Computed values

Within RS-DDH, rock-salt silver chloride [Fm3̄m] (-1.6% [111] uniaxial strain) is found to have a theoretical band gap of 2.9 eV. Experimentally, unstrained AgCl (rock-salt, Fm-3m) has a band gap of 3.2 eV (300 K, indirect).

Mn₂P (dimanganese phosphide) [P4/nmm] was studied in DFT-LDA (remark: not the ground state), where its average DOS within approximately ±0.2 eV of the Fermi level equals 0.995 states/eV per atom, its spin polarisation in the vicinity of the Fermi level equals -3.91 % and its largest local spin magnetic moment μ_spin equals 2.585 μB. In experiments on Mn2P (hexagonal, P-62m), the ordered moment is 0.02 μB (for Mn, 4.2 K, Mn I site).

orthorhombic silicon disulfide [Ibam] was studied in rev-vdW-DF2 (remark: doubtful: it relaxed to a cell whose proportions differ from the given one's by over 8%), where its cell volume per atom equals 24 Å3/atom. As measured, it has a volume of 24.65 Å³/atom (diffraction).

Within DFT (r2SCAN), Cr3Si-type Ta₃Si is found to have a cell volume per atom of 17 Å3/atom.